According to r²SCAN, AsLi3 in Pm-3n has an average volume per atom of 15 Å³ per atom. In experiments on AsLi3 (P63/mmc), the volume is 16.27 Å³/atom (diffraction).

According to r²SCAN, AlGaN3Sc in I4mm has a formation energy from the elements of -1.2 eV/atom.